DFT results

Compound, Symmetry, System, Method, Remark, Result, measured
orthorhombic N4 Ti1 V2 W1, No. 25, "biaxial ε∥ = +0.8%, (001) plane", WC, -, density of states N(E) averaged over approximately EF ± 0.2 eV 0.144 states/eV per atom, -
trigonal Ag2 Cu1 Sn1, No. 156, under 5 GPa pressure, r2SCAN, doubtful, density of states N(E) averaged over approximately EF ± 0.2 eV 0.294 states/eV per atom, -
tetragonal Ba2 Nb1 O6 Ru1, No. 123, -, PBEsol, -, density of states N(E) averaged over approximately EF ± 0.2 eV 0.326 states/eV per atom; spin polarization ratio near the Fermi energy -13.25 %; largest single-site spin moment (m_max) 0.724 μ_B, -
orthorhombic Ag1 Ta1 W2, No. 35, -, PBE, -, density of states N(E) averaged over approximately EF ± 0.2 eV 0.602 states/eV per atom; average electron speed at the Fermi level 4.764 10⁵ m/s, -
δ-TiH2, Fm-3m, +1.2% uniaxial strain along [111], WC, -, density of states N(E) averaged over approximately EF ± 0.2 eV 0.554 states/eV per atom; average electron speed at the Fermi level 1.865 10⁵ m/s, -
trigonal Al1 C1 Hf1 Ta1, No. 164, -1.2% [0001] uniaxial strain, PBE, -, density of states N(E) averaged over approximately EF ± 0.2 eV 0.305 states/eV per atom; elastic strain energy 1.724 meV per atom; uniaxial stress (tension positive) -2.952 GPa, -
manganese aluminum boride MAB phase, -, -, PW91, -, density of states N(E) averaged over approximately EF ± 0.2 eV 0.568 states/eV per atom; spin polarization ratio near the Fermi energy 19.21 %; largest single-site spin moment (m_max) 0.298 μ_B, "ordered moment = 0.71 μB (for Mn, 1.6 K, neutron powder diffraction)"
monoclinic Co1 Ge1 Pt1 Si1, No. 4, -, r2SCAN, -, density of states N(E) averaged over approximately EF ± 0.2 eV 0.484 states/eV per atom, -
trigonal N2 V1 W1, No. 156, -, PW91, -, density of states N(E) averaged over approximately EF ± 0.2 eV 0.829 states/eV per atom, -
tetragonal Sb1 Se5 Ta1, No. 107, -, PBEsol, -, density of states N(E) averaged over approximately EF ± 0.2 eV 0.429 states/eV per atom, -
fct CoPt, -, -, WC, -, density of states N(E) averaged over approximately EF ± 0.2 eV 1.092 states/eV per atom; average electron speed at the Fermi level 3.911 10⁵ m/s; spin polarization ratio near the Fermi energy -60.79 %; largest single-site spin moment (m_max) 1.843 μ_B, "ordered moment = 1.7 μB (for Co, on a powder)"
trigonal C1 Sn3, No. 164, -, LDA, -, density of states N(E) averaged over approximately EF ± 0.2 eV 0.388 states/eV per atom, -
monoclinic ordered CdS₀.₂₅Se₀.₂₅Te₀.₅, No. 10, -, PW91, -, density of states N(E) averaged over approximately EF ± 0.2 eV 0.270 states/eV per atom, -
eta-AuSn₄, No. 68, -, PBEsol, -, density of states N(E) averaged over approximately EF ± 0.2 eV 0.423 states/eV per atom, -
Co4GeSi, P-6m2, on the lattice of Pd4GeSi, r2SCAN, -, density of states N(E) averaged over approximately EF ± 0.2 eV 1.005 states/eV per atom; spin polarization ratio near the Fermi energy -62.37 %; largest single-site spin moment (m_max) 2.023 μ_B, -
hexagonal Cr1 N2 Zr1, No. 187, -, PBE, not the ground state, density of states N(E) averaged over approximately EF ± 0.2 eV 0.429 states/eV per atom; average electron speed at the Fermi level 4.172 10⁵ m/s; spin polarization ratio near the Fermi energy 20.99 %; largest single-site spin moment (m_max) 2.842 μ_B, -
rock-salt NbC, Fm-3m, -, MS2, -, density of states N(E) averaged over approximately EF ± 0.2 eV 0.350 states/eV per atom; average electron speed at the Fermi level 8.472 10⁵ m/s; Hill shear modulus 219.7 GPa; aggregate Young's modulus Y (VRH) 536.0 GPa; elastic stiffness constant C11 718.3 GPa; elastic stiffness constant C12 119.2 GPa, "shear modulus = 167 GPa (average shear modulus), Young's modulus = 580 GPa, C11 = 620 GPa (rock salt, single crystal), C12 = 200 GPa (rock salt, single crystal)"
cubic Ag1 Cu2 Sb1, No. 216, -, r2SCAN, -, density of states N(E) averaged over approximately EF ± 0.2 eV 0.287 states/eV per atom; average electron speed at the Fermi level 6.446 10⁵ m/s, -
indium antimonide, -, two-dimensional crystal, r2SCAN, doubtful, density of states N(E) averaged over approximately EF ± 0.2 eV 0.437 states/eV per atom, -
tetragonal Ag1 Au3 Cd3 Co1, No. 99, -, PBEsol, -, density of states N(E) averaged over approximately EF ± 0.2 eV 0.567 states/eV per atom; spin polarization ratio near the Fermi energy -47.41 %; largest single-site spin moment (m_max) 1.497 μ_B, -
TaTi4N5, P-6m2, -, MS2, -, density of states N(E) averaged over approximately EF ± 0.2 eV 0.381 states/eV per atom; spin polarization ratio near the Fermi energy 27.83 %; largest single-site spin moment (m_max) 0.633 μ_B, -
hexagonal Ga2 Sn1, No. 194, -, revPBE, doubtful, density of states N(E) averaged over approximately EF ± 0.2 eV 0.365 states/eV per atom, -
CaLi2, Imma, -, PBEsol, -, density of states N(E) averaged over approximately EF ± 0.2 eV 0.689 states/eV per atom, -
rhombohedral Co1 Cu1, No. 166, +1.5% [11-20] uniaxial strain, MS2, -, density of states N(E) averaged over approximately EF ± 0.2 eV 0.472 states/eV per atom; average electron speed at the Fermi level 5.663 10⁵ m/s; spin polarization ratio near the Fermi energy -34.57 %; largest single-site spin moment (m_max) 1.820 μ_B, -